Computed values

At the HSE level, substitutional zinc on the silver site (Zn(Ag)) (site 1 of 2) in CuAg₂AsS₄ in I4̄ (1/10 substitution) shows a calculated max. energy gap near E_F of 1.041 eV and a calculated HOMO-LUMO energy gap ΔE_HL of 0.000 eV.
According to r²SCAN0, BeLi₂SiTe₄ in I4̄ has a calculated max. energy gap near E_F of 3.003 eV and a calculated HOMO-LUMO energy gap ΔE_HL of 3.003 eV.
According to SG4, ordered Mg₀.₂₅Zn₀.₇₅O in Cc has a calculated max. energy gap near E_F of 1.263 eV and a calculated HOMO-LUMO energy gap ΔE_HL of 1.263 eV. When Mg0.25Zn0.75O (alloy, P63mc) is measured, the band gap is 3.83 eV (film, optical absorption).
According to HSE06+D3(BJ), a neutral selenium-site vacancy (V(Se)) (site 1 of 6) in SnHfSSe₃ in P3m1 (periodic cell with 36 atoms) has a calculated max. energy gap near E_F of 0.869 eV and a calculated HOMO-LUMO energy gap ΔE_HL of 0.869 eV.
At the DFT-LDA level, substitutional aluminum on the gallium site (Al(Ga)) in Ga₂S₃ (gallium(III) sulfide) in I4₁md (1/16 substitution) shows a calculated max. energy gap near E_F of 2.392 eV and a calculated HOMO-LUMO energy gap ΔE_HL of 2.392 eV. In experiments on undoped Ga2S3 (α), the band gap is 3.42 eV (77 K, transmission and reflectivity).
At the r²SCAN+rVV10 level, Zn13Fe2S6Se9 in P1 (far pair) shows a calculated max. energy gap near E_F of 0.699 eV and a calculated HOMO-LUMO energy gap ΔE_HL of 0.699 eV.
At the GGA-PBEsol level, CdK₂N₁₂ in C2/m shows a calculated max. energy gap near E_F of 3.045 eV and a calculated HOMO-LUMO energy gap ΔE_HL of 3.045 eV.
At the BLYP level, Hg substituting for In (site 1 of 2) in YScIn2N4 in P4mm (1 in 8) (remark: doubtful: a missing or small moment may come from starting with too little spin, or none) shows a calculated max. energy gap near E_F of 0.312 eV and a calculated HOMO-LUMO energy gap ΔE_HL of 0.000 eV.